Simulation summary

1. wurtzite LiBr in P63mc: vdW-DF2 energy relative to the rock-salt phase -13.32 meV atom⁻¹
2. triclinic SiGe3N4O2 in P1, -1.6% uniaxial deformation along [010]: GGA-PBE V/N 14 Å³/atom
3. rhombohedral Mg2GeSiO6 in R3: GGA-PBEsol lattice parameter a 4.872 Å, length of lattice vector c 13.67 Å, crystallographic density D_x 4.349 g/cc, average nearest-neighbor distance ⟨d_NN⟩ 1.859 Å
4. tetragonal PbCdNa2O4 in I-4m2, at 3 gigapascals: MACE-MPA-0 (machine-learned potential) elastic stiffness coefficient c44 48.09 GPa
5. orthorhombic Ta3Ge4Si2 in C222, +1% uniaxial deformation along [001]: GGA-PBE density of states within about 0.2 eV of the Fermi energy 0.378 states/eV per atom
6. tetragonal Ni2LaAs2 in P4/nmm, (001)-plane biaxial strain: -3.6%: GGA-PBE V/N 17 Å³/atom
7. cubic Ni5Hf in F-43m: GGA-PBEsol (remark: doubtful: the k-mesh, or the interpolation on it, may be too coarse) density of states within about 0.2 eV of the Fermi energy 1.105 states/eV per atom
8. rhombohedral Ti2Ta3C3Si2 in R3m: PET-OMAD-S (machine-learned potential) K_0 193 GPa
9. rhombohedral HgCsAs3O6 in R3: GGA-PBEsol calculated direct band gap 1.783 eV
10. β-quartz SiO2: HSE06@PBE calculated direct band gap 7.821 eV; vs lab value: SiO2 (P42/mnm): optical gap = 8.75 eV (single crystal, 290 K, optical absorption threshold)
11. Bi2Te3-type In2Te3: DFT-LDA density of states within about 0.2 eV of the Fermi energy 0.281 states/eV per atom
12. VAsCl, sheet: GGA-PBEsol (remark: doubtful) work function φ 3.8 eV
13. defect chalcopyrite Ga2HgS4, +1% uniaxial deformation along [001]: PBE+D3(BJ) calculated band gap 1.8 eV; vs lab value: unstrained Ga2HgS4 (I-4): band gap = 2.84 eV
14. rhombohedral InScO3 in R32, +3% biaxial strain in (0001), no Poisson relaxation: GGA-PBEsol average nearest-neighbor distance ⟨d_NN⟩ 2.141 Å, distance from indium to the closest atom in its first coordination shell 2.168 Å, longest In–X distance (X = first-shell neighbor) 2.305 Å
15. rhombohedral BiFeO3 in R3c, -1.5% biaxial strain in the (0001) plane: HSE calculated band gap 3.3 eV
16. A-type Lu2O3: PET-OMat-S+D3(BJ) (machine-learned potential) elastic stiffness coefficient c44 94.17 GPa
17. tetragonal InSc2N3 in I4/mmm, -2.25% uniaxial deformation along [001]: SevenNet-0 (machine-learned potential) (remark: without LO-TO splitting) ω_max(Γ) 563 cm-1
18. Ga3AlP3As in Cm, +2% biaxial strain in the (001) plane: GGA-PBE calculated direct band gap 1.074 eV
19. Cd2ZnSTe2 in Imm2, -1% biaxial strain in the (001) plane: HSE06@PBE calculated band gap 1.5 eV
20. orthorhombic Ti2SnBa3O9 in Cmmm: r²SCAN V/N 13 Å³/atom
21. Heusler MnNi2Ge in Fm-3m: GGA-PBEsol crystallographic density D_x 8.711 g/cc, average nearest-neighbor distance ⟨d_NN⟩ 2.475 Å, lattice parameter a 5.716 Å, average of the 8 shortest interatomic distances from the Ge site 2.475 Å; vs lab value: a = 5.822 Å (L2_1 Heusler, cubic, 300 K, x-ray diffraction)
22. GaTe, sheet, on the lattice of GaSe: r²SCAN average nearest-neighbor distance ⟨d_NN⟩ 2.501 Å, z_max − z_min of the atomic positions 5.219 Å, average of the 3 shortest interatomic distances from the Te site 2.588 Å
23. RbFeF3 in Pm-3m: r²SCAN (remark: not the ground state) calculated band gap 0.0 eV
24. Nb3WO8 in Cmmm, at 9 GPa: PET-MAD-S 1.6 (machine-learned potential) V/N 11 Å³/atom